DFT results

According to DFT-r2SCAN, BeSi₁₂N₁₆ in P1, no. 1 has a formation energy from the elements of -1.12 eV/atom.

According to r2SCAN+U, NiLa₂BaO₅ in P4/nmm, no. 129 has a formation energy from the elements of -2.96 eV/atom.

According to HSE06 with spin-orbit coupling, AgCu3I4 in R3m has a ΔEg (smallest vertical gap minus band gap, HSE06 with SOC) of 0.00 eV and a decrease in the HSE06 bandgap on including SOC of 0.24 eV.

According to r2SCAN+rVV10, Ru4TeSe7 in R3 has a bulk modulus B0 of 149 GPa.

According to the study of doping limits (r2SCAN, against HSE06's band edges), Mg6CdZnO8 in Fm-3m has an EF − EV at the p-type doping limit of -0.44 eV and an n-type Fermi-level pinning position below the conduction band edge of 1.20 eV.

According to DFT-HSE06, ordered GaSe₀.₂₅S₀.₇₅ in P6₃/mmc, no. 194 has a volume of 25.2 A^3/atom.

According to DFT-r2SCAN, orthorhombic dichromium boride (130) has a specific surface energy of 3.24 J m-2.

According to DFT-r2SCAN, NaCuTe in I41md has a volume of 24.5 A^3/atom. In experiments on NaCuTe (P4/nmm), the volume is 22.73 Å³/atom (diffraction).

At the an optimally tuned hybrid with spin-orbit coupling level, GaBiSe₃ in Ama2, no. 40 shows a computed energy band gap of 1.60 eV.

According to r2SCAN+D4, AsTe₂ in C2/m, no. 12 has a volume of 29.7 A^3/atom.

At the r2SCAN+rVV10 level, La₂Sr₂As₃ in R3̄m, no. 166 shows a volume of 34.4 A^3/atom.

According to DFT-r2SCAN, Sr6AlZr2Ge2TaO18 in I4/m has a formation energy from the elements of -3.15 eV/atom.

According to HSE06, as a correction to r2SCAN+rVV10, GaClF₂ (001) in P1̄, no. 2 (atoms: as cut) has an ionisation energy calculated with HSE06 of 8.78 eV and a HSE06 electron affinity of 4.15 eV.

At the r2SCAN+rVV10 level, Sn₂Al₃Ru₈V₃ (100) in Pm3̄m, no. 221 shows a specific surface energy of 3.09 J m-2.

According to DFT-r2SCAN, the (210) surface of Ta3Re2C in P4132 has a workfunction of 3.96 eV.

According to rev-vdW-DF2, PdNb₆TaSe in P4/nmm, no. 129 has a formation energy from the elements of -0.23 eV/atom.

According to r2SCAN+rVV10, La7BiO12 in Pa-3 has a net magnetization of 0.00 Bohr magnetons per atom.

According to r2SCAN+rVV10, the (001) surface plane of SrB₂O₄ (strontium metaborate) in Pbcn, no. 60 has a valence band maximum below the vacuum level of 6.15 eV.

According to DFT-HSE06, Al₂BeMgSi₂N₆ in P2₁, no. 4 has a computed energy band gap of 6.22 eV.

According to DFT-r2SCAN, Ta₅C₄Sb₂ in R3̄m, no. 166 has a net magnetization of 0.00 Bohr magnetons per atom.

At the r2SCAN+rVV10 level, Pa₂CF in R3̄m, no. 166 shows a net magnetization of 0.00 Bohr magnetons per atom.

According to DFT-PBEsol, Cu₂MgSi₂ (112) in I4/mmm, no. 139 has a workfunction of 4.65 eV.

At the DFT-r2SCAN level, Ir₁₄Cs₅O₂₈ in P6̄, no. 174 (remark: the magnetic order is undecided) shows a net magnetization of 0.19 Bohr magnetons per atom.

At the DFT-r2SCAN level, Fe2AlSi in Fm-3m shows a modulus of rigidity (G) of 143 GPa and a Young's modulus of elasticity of 358 GPa.